Compound & Space group & Case & Method & Result & expt. \\
\hline
Sc8Se7S5 & C2 & - & PBEsol & average electron effective mass 0.38 m0 & - \\
cadmium telluride (CdTe) & - & uniaxially strained by +1.6% along [110] & MACE-MPA-0 (machine-learned potential) & cell volume per atom 37 Å³/atom & unstrained CdTe (F-43m): volume = 34.01 Å³/atom (diffraction) \\